Simulation summary

SrBiO3 in R-3 was studied in HSE06 hybrid DFT, where its a-axis lattice constant equals 6.080 Å, its cell parameter along the c axis equals 14.59 Å, its D_calc equals 7.352 g/cm³, its mean distance to the closest neighbouring atom equals 2.201 Å and its shortest interatomic contact equals 2.102 Å.
Pb_Ge in Ca3GeN in Pm-3m (1 in 8) was studied in r2SCAN meta-GGA, where its a-axis lattice constant equals 4.805 Å, its mean dopant-site bond length (CN = 12) equals 3.462 Å and its ΔV/V (per-atom volumes) equals 0.831 %.
Nb substituting for Ti in L12 TiPt3 in Pm-3m (1 in 8) was studied in r2SCAN meta-GGA, where its a-axis lattice constant equals 3.928 Å, its mean dopant-site bond length (CN = 12) equals 2.783 Å and its ΔV/V (per-atom volumes) equals 0.557 %.
Within r2SCAN meta-GGA, D019 Mg3Y is found to have an a-axis lattice constant of 6.697 Å and a cell parameter along the c axis of 5.161 Å.
Within HSE06 hybrid DFT, Zr_Hf in LuScHfO5 in Cmc2_1 (1 in 4) is found to have an a-axis lattice constant of 3.972 Å, a cell length b of 10.56 Å, a cell parameter along the c axis of 10.80 Å, a mean dopant-site bond length (CN = 6) of 2.108 Å and a ΔV/V (per-atom volumes) of 0.125 %.
Within r2SCAN meta-GGA, Al_Ge in La2Ni2GeAs in P-6m2 (1 in 4) is found to have an a-axis lattice constant of 4.158 Å, a cell parameter along the c axis of 8.426 Å, a mean dopant-site bond length (CN = 3) of 2.411 Å and a ΔV/V (per-atom volumes) of 0.539 %.
Si_Ga in In2GaAlAs4 in I-42m (1 in 5) was studied in r2SCAN meta-GGA, where its a-axis lattice constant equals 5.881 Å, its cell parameter along the c axis equals 11.85 Å, its mean dopant-site bond length (CN = 4) equals 2.419 Å and its ΔV/V (per-atom volumes) equals 0.535 %.
Within r2SCAN meta-GGA, Au substituting for Zn in Zr4ZnInC2 in P-6m2 (1 in 4) is found to have an a-axis lattice constant of 3.339 Å, a cell parameter along the c axis of 14.69 Å, a mean dopant-site bond length (CN = 12) of 3.167 Å and a ΔV/V (per-atom volumes) of -0.208 %.
Na substituting for Sr in SrIrRh2Ga4 in R-3m (1 in 4) was studied in r2SCAN meta-GGA, where its a-axis lattice constant equals 4.192 Å, its cell parameter along the c axis equals 27.96 Å, its mean dopant-site bond length (CN = 6) equals 3.149 Å and its ΔV/V (per-atom volumes) equals -0.725 %.
Within HSE06 hybrid DFT, clinopyroxene cobalt metagermanate is found to have an a-axis lattice constant of 9.666 Å, a cell length b of 9.072 Å, a cell parameter along the c axis of 5.185 Å, a D_calc of 5.356 g/cm³, a mean distance to the closest neighbouring atom of 1.802 Å and a lattice angle β of the conventional cell of 101.6 degrees. In the lab, it shows a = 9.662, b = 8.993, c = 5.17 Å (monoclinic pyroxene, 300 K, powder XRD, on the paper's own axes).
Within r2SCAN meta-GGA, Fe6Ga2B in P31m is found to have an a-axis lattice constant of 6.433 Å and a cell parameter along the c axis of 2.915 Å.
TlNiGaF6 in P312 was studied in HSE06 hybrid DFT, where its a-axis lattice constant equals 5.261 Å, its cell parameter along the c axis equals 6.181 Å, its D_calc equals 5.007 g/cm³, its mean distance to the closest neighbouring atom equals 2.022 Å and its shortest interatomic contact equals 1.906 Å.
Ti3Ni4 in R-3 was studied in r2SCAN meta-GGA, where its a-axis lattice constant equals 11.15 Å and its cell parameter along the c axis equals 5.008 Å. As measured, it has a = 11.177, c = 5.058 Å (293 K, diffraction).
Sr3Ru4Sn4 in I-42m was studied in r2SCAN meta-GGA, where its a-axis lattice constant equals 8.118 Å and its cell parameter along the c axis equals 8.118 Å.
Within r2SCAN meta-GGA, Mn_Cr in CrHfCN in Cm (1 in 8) is found to have an a-axis lattice constant of 5.446 Å, a cell length b of 3.154 Å, a cell parameter along the c axis of 5.294 Å, a mean dopant-site bond length (CN = 6) of 2.169 Å and a ΔV/V (per-atom volumes) of 0.041 %.
Heusler CeCu2In was studied in DFT (PBEsol), where its a-axis lattice constant equals 6.635 Å. Measurements on it find a = 6.791 Å (diffraction).
Within HSE06 hybrid DFT, Ti_Sn in cadmium tin phosphide chalcopyrite (1 in 8) is found to have an a-axis lattice constant of 5.920 Å, a cell parameter along the c axis of 11.52 Å, a mean dopant-site bond length (CN = 4) of 2.392 Å and a ΔV/V (per-atom volumes) of -1.042 %.
Ga_Al (site 1 of 3) in Pt2NiAl3 in R3m (1 in 12) was studied in r2SCAN meta-GGA, where its a-axis lattice constant equals 4.045 Å, its cell parameter along the c axis equals 20.92 Å, its mean dopant-site bond length (CN = 4) equals 2.529 Å and its ΔV/V (per-atom volumes) equals 0.113 %.
Nb_Hf (6-fold site) in Hf2Rh in Fd-3m (1 in 16) was studied in r2SCAN meta-GGA, where its a-axis lattice constant equals 12.27 Å, its mean dopant-site bond length (CN = 6) equals 2.715 Å and its ΔV/V (per-atom volumes) equals -0.815 %.
Within r2SCAN meta-GGA, Bi_Sn (site 3 of 5) in ordered Si0.5Sn0.5 in C2 (1 in 15) is found to have an a-axis lattice constant of 6.026 Å, a cell length b of 30.20 Å, a cell parameter along the c axis of 4.253 Å, a mean dopant-site bond length (CN = 4) of 2.811 Å and a ΔV/V (per-atom volumes) of 0.985 %.
F substituting for O (site 1 of 3) in LiBa5Nb4O15 in R-3m (1 in 15) was studied in r2SCAN meta-GGA, where its a-axis lattice constant equals 5.820 Å, its cell parameter along the c axis equals 35.89 Å, its mean dopant-site bond length (CN = 2) equals 2.229 Å and its ΔV/V (per-atom volumes) equals 1.225 %.
Zn_Ni in MoPt3Ni3 in P6_3/m (1 in 12) was studied in r2SCAN meta-GGA, where its a-axis lattice constant equals 7.069 Å, its cell parameter along the c axis equals 4.339 Å, its mean dopant-site bond length (CN = 12) equals 2.668 Å and its ΔV/V (per-atom volumes) equals 0.844 %.
Ru substituting for Rh (5-fold site) in HfRh6Si4 in P-6m2 (1 in 18) was studied in r2SCAN meta-GGA, where its a-axis lattice constant equals 6.941 Å, its cell parameter along the c axis equals 3.703 Å, its mean dopant-site bond length (CN = 5) equals 2.436 Å and its ΔV/V (per-atom volumes) equals -0.009 %.
NaLaTl2I6 in R3 was studied in r2SCAN meta-GGA, where its a-axis lattice constant equals 8.543 Å and its cell parameter along the c axis equals 21.73 Å.
CaPdIn2 in Cmcm was studied in r2SCAN meta-GGA, where its a-axis lattice constant equals 4.476 Å, its cell length b equals 10.42 Å, its cell parameter along the c axis equals 7.800 Å, its D_calc equals 6.870 g/cm³, its mean distance to the closest neighbouring atom equals 2.810 Å and its shortest interatomic contact equals 2.767 Å. In the lab, it shows a = 4.444, b = 10.38, c = 7.813 Å (single crystal, single-crystal X-ray diffraction, on the paper's own axes).
Within r2SCAN meta-GGA, Zr2CoZn in P4/mmm is found to have an a-axis lattice constant of 3.254 Å and a cell parameter along the c axis of 6.592 Å.
Within r2SCAN meta-GGA, Mg2Au3Cu in Cmmm is found to have an a-axis lattice constant of 4.503 Å, a cell length b of 13.52 Å, a cell parameter along the c axis of 6.447 Å, a D_calc of 11.90 g/cm³, a mean distance to the closest neighbouring atom of 2.726 Å and a shortest interatomic contact of 2.693 Å.
Cu substituting for Ir in Zr3Ir in C2 (1 in 8) was studied in r2SCAN meta-GGA, where its a-axis lattice constant equals 12.12 Å, its cell length b equals 10.85 Å, its cell parameter along the c axis equals 5.706 Å, its mean dopant-site bond length (CN = 8) equals 2.838 Å and its ΔV/V (per-atom volumes) equals -0.174 %.
Nb_V (site 2 of 3) in V3RuNi3Si5 in R3m (1 in 9) was studied in r2SCAN meta-GGA, where its a-axis lattice constant equals 3.828 Å, its cell parameter along the c axis equals 39.88 Å, its mean dopant-site bond length (CN = 10) equals 2.669 Å and its ΔV/V (per-atom volumes) equals 0.977 %.
Br substituting for S in Cu2ZnSiS2Te2 in C2 (1 in 8) was studied in r2SCAN meta-GGA, where its a-axis lattice constant equals 12.71 Å, its cell length b equals 5.604 Å, its cell parameter along the c axis equals 5.628 Å, its mean dopant-site bond length (CN = 4) equals 2.619 Å and its ΔV/V (per-atom volumes) equals 2.625 %.
Within r2SCAN meta-GGA, Ti_Zr (site 2 of 2) in ScHfZr2 in Pnma (1 in 16) is found to have an a-axis lattice constant of 5.617 Å, a cell length b of 5.067 Å, a cell parameter along the c axis of 12.99 Å, a mean dopant-site bond length (CN = 12) of 3.166 Å and a ΔV/V (per-atom volumes) of -0.838 %.
Within r2SCAN meta-GGA, Fe4Ni in R-3m is found to have an a-axis lattice constant of 2.560 Å, a cell parameter along the c axis of 31.14 Å, a D_calc of 7.949 g/cm³, a mean distance to the closest neighbouring atom of 2.525 Å and a shortest interatomic contact of 2.502 Å.